BaScSiF (P4/nmm, no. 129), -0.75% biaxial strain in the (100) plane by HISS (remark: without LO-TO splitting) -> maximum zone-center phonon frequency (no LO-TO splitting) 331 1/cm
B₃PAsSb (Cm, no. 8) by GGA-PBEsol -> bulk elastic modulus 135 GPa
tellurium trioxide (TeO₃) (Pnnm, no. 58) by rVV10 (remark: without LO-TO splitting) -> maximum zone-center phonon frequency (no LO-TO splitting) 724 1/cm
hafnium silicate (HfSiO₄) (I4₁/amd, no. 141), -2% biaxial strain in the (110) plane by HSE -> average volume per atom 11 Å3/atom [lab value: unstrained HfSiO4 (I41/amd): volume = 10.73 Å³/atom (diffraction)]
BeZnTe2 (Pmn21), +2.4% uniaxial strain along [001], other dimensions held by AM05 -> calculated smallest valence-to-conduction band gap at the same k-point 1.995 eV
CaMnCr4Se8 (F-43m), +1% uniaxial strain along [111], other dimensions held by HSE -> mean nearest-neighbor separation 2.572 Å, smallest first-neighbour distance of calcium 2.716 Å, longest Ca bond length in the first coordination shell 2.717 Å
Nb-In compound Nb₃In (P4/mmm, no. 123) by optB88-vdW -> electronic DOS in a window of about ±0.2 eV centered on the Fermi energy 0.668 states/eV per atom
indium gallium phosphide In₃Ga₅P₈ (P3m1, no. 156) by r²SCAN (remark: without LO-TO splitting) -> maximum zone-center phonon frequency (no LO-TO splitting) 385 1/cm
Cu-Sn compound Cu₃Sn₄ (C2/m, no. 12) by PET-OMat-S (machine-learned potential) -> formation energy per atom 0.0 eV per atom
C15 TiCo2 (Fd-3m), +3% biaxial strain in the (110) plane, other dimensions held by HSE -> lowest zone-center optical phonon frequency (negative if imaginary) -96.63 1/cm
Mg₃ZnGe₄O₁₂ (C2, no. 5) by r²SCAN -> calculated E_gap 3.2 eV
cesium lead hydride Cs₂PbH₄ (I4/mmm, no. 139) by HSE -> density ρ 4.605 g/cc, mean nearest-neighbor separation 2.600 Å, cell parameter a 4.673 Å, cell length c 15.75 Å, average of the 6 shortest interatomic distances from the Pb site 2.346 Å
mercury(II) hexafluorosilicate (HgSiF₆) (R-3, no. 148) by vdW-DF2 -> lowest zone-center optical phonon frequency (negative if imaginary) 106.4 1/cm
scandium indium telluride Sc₂InTe (R3m, no. 160) by GGA-PBEsol (remark: without LO-TO splitting) -> maximum zone-center phonon frequency (no LO-TO splitting) 240 1/cm
sodium aluminum sulfide NaAlS₂ (I-4m2, no. 119) by revTPSS -> average volume per atom 20 Å3/atom
Zr₄S₇Te (R3m, no. 160) by PET-OMat-S (machine-learned potential) -> c44 25.08 GPa, Poisson's ratio (Hill) 0.230, longitudinal sound speed in the polycrystalline material 4.234 km s⁻¹, aggregate shear-wave velocity V_S 2.507 km s⁻¹, Θ_D (elastic) 283.0 K
manganese palladium platinum oxide MnPdPt₂O₆ (Cmmm, no. 65) by MACE-MPA-0 (machine-learned potential) (remark: not the ground state) -> bulk elastic modulus 173 GPa
silver chromium nickel telluride AgCr₄NiTe₈ (F-43m, no. 216) by r²SCAN (remark: doubtful) -> average volume per atom 26 Å3/atom
Sc-Ti-Pt-Al compound ScTiPt₄Al₂ (P4/mmm, no. 123) by HSE (remark: without LO-TO splitting) -> maximum zone-center phonon frequency (no LO-TO splitting) 308 1/cm
Ag₂MgSiO₄ (C2/m, no. 12) by TM -> formation energy per atom -1.8 eV per atom
Ga₅N₂As₂Sb (R3m, no. 160) by PET-OMAD-S (machine-learned potential) -> G_VRH 28.16 GPa, polycrystalline Young's modulus (Hill) 75.46 GPa, c11 107.1 GPa, c12 63.51 GPa, c13 52.24 GPa, c33 162.6 GPa
Zr₃SiSe (Cmcm, no. 63) by r²SCAN -> lowest zone-center optical phonon frequency (negative if imaginary) 80.53 1/cm
indium gallium phosphide In₄GaP₅ (I-4, no. 82) by r2SCAN+D3(BJ)-ATM (remark: doubtful) -> ε(0) 12
La2Pd2SiAs (P-6m2) by GGA-PBEsol -> electronic DOS in a window of about ±0.2 eV centered on the Fermi energy 0.570 states/eV per atom, G_VRH 36.25 GPa, polycrystalline Young's modulus (Hill) 97.12 GPa, c11 173.6 GPa, c12 106.8 GPa, c13 68.61 GPa